Calculated properties

Measurements on NdIr2 (Fd-3m) find a volume of 18.33 Å³/atom (diffraction).
Task: estimate the AM05 result for C15 NdIr2.
Answer: volume 18.1 Å³/atom

Measurements on ZnSeO3 (Pbca) find a volume of 13.40 Å³/atom (diffraction).
Q: What does r2SCANh give for zinc selenite [Pbca]?
A: The volume is 13.4 Å³/atom.

In the lab, Rh2CuSn (Fm-3m) shows a volume of 14.51 Å³/atom (diffraction).
Task: estimate the PET-OMATPES (a learned potential that was trained on r2SCAN), at its own relaxed structure and not DFT's result for Heusler Rh2CuSn [Fm-3m].
Answer: volume 14.6 Å³/atom

Measurements on Ba5In4Te4S7 (Imm2) find a volume of 31.43 Å³/atom (293 K, diffraction).
Task: estimate the HSE06+D3 result for Ba5In4Te4S7 [Imm2].
Answer: volume 30.2 Å³/atom

Experimentally, Sr3Cr2O8 (R-3m) has a volume of 13.89 Å³/atom (diffraction).
Task: estimate the r2SCAN+D3 result for Sr3Cr2O8 [R-3m].
Answer: volume 13.7 Å³/atom

Experiment gives NdTe2 (P4/nmm) a volume of 29.30 Å³/atom (diffraction).
Q: What does optB86b-vdW give for neodymium ditelluride [P4/nmm]?
A: The volume is 30.4 Å³/atom.

Experimentally, FeSO4 (Pnma) has a volume of 11.81 Å³/atom (293 K, diffraction).
Task: estimate the vdW-DF-cx result for beta-iron(II) sulfate.
Answer: volume 11.7 Å³/atom

Experiment gives K2Ca(CO3)2 (R-3m) a volume of 13.76 Å³/atom (diffraction).
Q: What does AM05 give for K2Ca(CO3)2 [R-3m]?
A: The volume is 14.0 Å³/atom.

Experimentally, Tl2Te (C2/c) has a volume of 32.68 Å³/atom (293 K, diffraction).
Task: estimate the revPBE result for Tl2Te [C2/c] (remark: it relaxed far from the starting structure).
Answer: volume 39.7 Å³/atom

When TmIn3 (Pm-3m) is measured, the volume is 23.72 Å³/atom (diffraction).
Q: What does B3LYP give for TmIn3 [Pm-3m]?
A: The volume is 25.4 Å³/atom.

Experiment gives La4Ni3O10 (Cmce) a volume of 12.16 Å³/atom (diffraction).
Q: What does HSE06+D3 give for orthorhombic Ruddlesden–Popper La4310 [Cmce]?
A: The volume is 11.8 Å³/atom.

When La2O3 (Ia-3) is measured, the volume is 18.62 Å³/atom (diffraction).
Q: What does PET-OMat (a learned potential that was trained on PBE), at its own relaxed structure and not DFT's give for C-type lanthana?
A: The volume is 18.5 Å³/atom.

Measurements on SrBi2Nb2O9 (Cmc21) find a volume of 13.53 Å³/atom (diffraction).
Q: What does HSE06+D3 give for Aurivillius-phase strontium bismuth niobate [Cmc21]?
A: The volume is 13.3 Å³/atom.

Q: What does MS2 give for MoSi2-type OsAl2?
A: The volume is 13.8 Å³/atom.

In the lab, AgInS2 (I-42d) shows a volume of 24.16 Å³/atom (diffraction).
Task: estimate the rev-vdW-DF2 result for chalcopyrite AgInS2 [I-42d].
Answer: volume 24.7 Å³/atom

In experiments on EuO (Fm-3m), the volume is 17.01 Å³/atom (diffraction).
Task: estimate the optB88-vdW result for EuO [Fm-3m].
Answer: volume 16.0 Å³/atom

Q: What does PET-OMATPES (a learned potential that was trained on r2SCAN), at its own relaxed structure and not DFT's give for cubic Laves phase LuAl2 [Fd-3m]?
A: The volume is 19.1 Å³/atom.

In experiments on TaN (P6/mmm), the volume is 11.31 Å³/atom (diffraction).
Task: estimate the BLYP result for δ-tantalum mononitride.
Answer: volume 11.2 Å³/atom

Task: estimate the r2SCAN+D3 result for Zr5Sn3 [P63/mcm].
Answer: volume 22.4 Å³/atom

Experimentally, Ni2VSn (Fm-3m) has a volume of 13.74 Å³/atom (diffraction).
Q: What does optB88-vdW give for full-Heusler Ni2VSn?
A: The volume is 13.8 Å³/atom.

Experiment gives VAu2 (Cmcm) a volume of 15.93 Å³/atom (diffraction).
Q: What does PET-OMATPES (a learned potential that was trained on r2SCAN), at its own relaxed structure and not DFT's give for VAu2 [Cmcm] (remark: in space group I4/mmm)?
A: The volume is 17.4 Å³/atom.

In experiments on YPt3 (Pm-3m), the volume is 16.93 Å³/atom (diffraction).
Task: estimate the r2SCAN+D4 result for L12 YPt3.
Answer: volume 17.0 Å³/atom

In the lab, TiN (Fm-3m) shows a volume of 9.51 Å³/atom (diffraction).
Task: estimate the PBE0 result for rock-salt TiN [Fm-3m].
Answer: volume 9.3 Å³/atom

As measured, Si (Fd-3m) has a volume of 20.02 Å³/atom (diffraction).
Task: estimate the B3LYP result for diamond cubic silicon.
Answer: volume 20.6 Å³/atom

As measured, HoFeO3 (Pnma) has a volume of 11.22 Å³/atom (diffraction).
Task: estimate the HSE06+D3 result for holmium orthoferrite [Pnma].
Answer: volume 10.9 Å³/atom

Q: What does BEEF-vdW give for RbCuZrSe3 [Cmcm]?
A: The volume is 26.6 Å³/atom.

Task: estimate the PET-MAD (a learned potential that was trained on r2SCAN), at its own relaxed structure and not DFT's result for LaIr3 [R-3m].
Answer: volume 18.7 Å³/atom

Q: What does B3LYP give for LiEuPSe4 [Ama2]?
A: The volume is 30.2 Å³/atom.

Q: What does r2SCAN give for Hf3Si2 [P4/mbm]?
A: The volume is 18.0 Å³/atom.

Experimentally, Cu2MnIn (Fm-3m) has a volume of 14.80 Å³/atom (diffraction).
Q: What does HSEsol give for Cu2MnIn [Fm-3m]?
A: The volume is 14.8 Å³/atom.

Measurements on ZrCl4 (P2/c) find a volume of 27.82 Å³/atom (diffraction).
Task: estimate the r2SCAN+D4 result for zirconium(IV) chloride [P2/c].
Answer: volume 28.3 Å³/atom

Experiment gives AgF (Fm-3m) a volume of 14.89 Å³/atom (diffraction).
Task: estimate the MS2 result for rocksalt silver(I) fluoride.
Answer: volume 14.9 Å³/atom